DFT (LDA) gives TiSi (titanium monosilicide) [F-43m] a mean atomic volume of 22.7 Å³ per atom. PET-OMat-S (machine-learned potential) gives Ta3VO10 [Pm] (-3% strain along the [010] axis, no transverse cell relaxation) (remark: doubtful: the cells may differ in a second way, such as a distortion that only some of them made, so their differences needn't come from the stated change) a strain energy Es of 12.86 meV/atom and a σ (uniaxial, tension positive) of -10.24 GPa. DFT-r2SCAN predicts that Rb2SeBr6 [Fm-3m] has a mean atomic volume of 33.4 Å³ per atom. DFT-r2SCAN predicts that PaC (protactinium carbide) [Fm-3m] has a mean atomic volume of 16.5 Å³ per atom. DFT-PBEsol gives Al2ScInN4 [P2/m] (+1.6% uniaxial strain along [001]) a mean atomic volume of 10.2 Å³ per atom. DFT-PBE gives ordered Ga0.25Al0.75N [Pmm2] a calculated energy gap of 2.37 eV. When Ga0.25Al0.75N (alloy, wurtzite, P63mc) is measured, the band gap is 5.25 eV (film, 300 K, deep-UV photoluminescence). PET-OMat-S (machine-learned potential) predicts that a 2D sheet of W2VS4Se2 has an E_form of -0.78 eV per atom. DFT-PBE gives Ba2ZrTe4 [I4/mmm] an E_form of -1.31 eV per atom. r2SCANh predicts that zinc-blende scandium mononitride has a calculated energy gap of 3.53 eV. Experimentally, ScN (Fm-3m) has a band gap of 0.9 eV. DFT-r2SCAN predicts that GaAl3Se6 [Cm] (remark: doubtful) has a hole effective mass mh* harmonically averaged over directions of 1.065 m_0. PBE+U predicts that Sc2FeNiO6 [P21/c] has an E_form of -2.60 eV per atom. DFT-r2SCAN predicts that body-centered tetragonal indium metal (under 2 GPa) has a mean atomic volume of 25.2 Å³ per atom. When In (I4/mmm) at ambient pressure is measured, the volume is 26.02 Å³/atom (diffraction). SevenNet-l3i5 (machine-learned potential) predicts that MoCoNiSi6 [I4mm] has a Voigt–Reuss–Hill shear modulus of 41.39 GPa, a Young's modulus (Voigt–Reuss–Hill average) of 114.9 GPa, an elastic constant C11 of 189.5 GPa, an elastic constant C12 of 152.2 GPa, an elastic constant C13 of 161.6 GPa and an elastic constant C33 of 226.9 GPa. MACE-MPA-0 (machine-learned potential) predicts that MgCaZnO3 [P3m1] has a minimum optical phonon frequency ω_min at the Γ point (imaginary modes negative) of 79.24 cm⁻¹. DFT-PBE predicts that AgCrS2 (silver chromium disulfide) [R3m] (opposite spins on successive (10-11) layers) has a calculated energy gap of 0.83 eV. PET-OMAD-S (machine-learned potential) gives ordered Ga0.5In0.5N [P3m1] a minimum optical phonon frequency ω_min at the Γ point (imaginary modes negative) of 64.53 cm⁻¹.